| Formula | Symmetry | Case | Functional | Remark | Result | lab value |
|---|---|---|---|---|---|---|
| tungsten phosphide | I41md, #109 | - | PBEsol | - | elastic Debye temperature θ_D 430.8 K | WP (Pnma): Debye temperature = 472 K (single crystal, calorimetric, low-temperature specific heat) |
| KIn2Ga | F-43m, #216 | - | r2SCAN | - | calculated energy gap 0.00 eV | - |
| Hf3W3Si2C4 | P3m1, #156 | - | SevenNet-l3i5 (machine-learned potential) | without LO-TO splitting | ω_max(Γ) 587 cm^-1 | - |
| Zr3W3Sb2 | R32 | - | PBEsol | - | near-Fermi-level density of states (DOS, window half-width ≈ 0.2 eV) 0.470 states/eV per atom | - |
| TiHf2NbO8 | P2, #3 | -0.75% axial strain in the [010] direction | PBEsol | - | net spin moment 0.06 μ_B/atom | - |
| CdAl11 | Amm2, #38 | - | PET-OMat-S (machine-learned potential) | - | bulk modulus B 70 GPa | - |
| Ga2AlSb3 | I-4m2 | - | AM05 | - | harmonic mean of the directional hole effective masses 0.065 m₀; Hill shear modulus 30.84 GPa; aggregate Young's modulus Y (VRH) 76.86 GPa; c11 96.58 GPa; c12 18.75 GPa | - |
| Li2SnF6 | P-31m | - | PBE+D3(BJ) | - | Hill shear modulus 38.93 GPa; aggregate Young's modulus Y (VRH) 96.82 GPa; c11 103.3 GPa; c12 30.59 GPa; c13 45.70 GPa | - |